{"compound": "Sr4HgCdGe2", "space_group": "R-3m", "method": "PET-MAD-S 1.6 (machine-learned potential)", "formation enthalpy [eV atom⁻¹]": -0.58}
{"compound": "Be2Ge", "space_group": "Fm-3m", "system": "+1.5% biaxial strain in the (110) plane", "method": "MACE-MPA-0 (machine-learned potential)", "strain energy per atom [meV atom⁻¹]": 3.249, "avg. in-plane stress (+ = tension) [GPa]": 2.659}
{"compound": "YTe2I2", "system": "atomically thin sheet", "method": "GGA-PBEsol", "formation enthalpy [eV atom⁻¹]": -1.02}
{"compound": "Mg2Cd2Se3Te", "space_group": "P3m1", "system": "+1.2% biaxial strain in the (0001) plane", "method": "GGA-PBE", "strain energy per atom [meV atom⁻¹]": 1.895, "avg. in-plane stress (+ = tension) [GPa]": 0.833}
{"compound": "Hg2SrAs2", "space_group": "P-3m1", "method": "GGA-PBEsol", "V/N [Å3/atom]": 25.5}
{"compound": "LiInO2", "space_group": "I41/amd", "system": "+2.4% biaxial strain in the (100) plane", "experiment": "LiInO2 (I41/amd): optical gap 4.0 eV (from a Tauc plot, at an unstated temperature, by diffuse reflectance, on a powder)", "method": "HSE06@PBE", "computed energy band gap [eV]": 3.15}
{"compound": "VGaBa2O6", "space_group": "Pmm2", "method": "r²SCAN", "remark": "doubtful: it includes the strain energy of another functional's geometry", "formation enthalpy [eV atom⁻¹]": -2.73}
{"compound": "Ga2Al5N7", "space_group": "R3m", "method": "PET-OMat-S (machine-learned potential)", "bulk elastic modulus [GPa]": 184}
{"compound": "tetragonal ZrO2", "system": "+2% biaxial strain in the (001) plane", "method": "GGA-PBE", "ε⊥ (normal to the (001) plane) [%]": -0.728}
{"compound": "LuLaO3", "space_group": "P6_3/mmc", "experiment": "LuLaO3 (Pnma): optical gap 5.6 eV (at an unstated temperature, on a single crystal)", "method": "r2SCAN+rVV10", "computed Eg (direct) [eV]": 3.637}
{"compound": "Zn2SnMgO4", "space_group": "P-42m", "method": "GGA-PBE", "remark": "doubtful", "mh* (harmonic average over directions) [mₑ]": 1.636}
{"compound": "Nb2O5", "space_group": "Pmm2", "system": "-1.6% biaxial strain in the (010) plane", "method": "GGA-PBEsol", "longest O bond length in the first coordination shell [Å]": 2.127, "ε⊥ (normal to the (010) plane) [%]": 1.056}
{"compound": "half-Heusler NiMnSb", "space_group": "F-43m", "method": "r²SCAN", "remark": "without LO-TO splitting", "maximum zone-center phonon frequency (no LO-TO splitting) [cm⁻¹]": 232}
{"compound": "matlockite-type SrFCl", "space_group": "P4/nmm", "method": "r2SCAN+rVV10", "computed energy band gap [eV]": 6.47}
{"compound": "CoGeH3", "space_group": "Cmcm", "system": "on the lattice of CoSnH3", "method": "LDA", "remark": "doubtful", "largest local spin magnetic moment μ_spin [Bohr magnetons]": 0.000}
{"compound": "Sr2PdZnO4", "space_group": "P4/mmm", "method": "SevenNet-0 (machine-learned potential)", "formation enthalpy [eV atom⁻¹]": -1.66}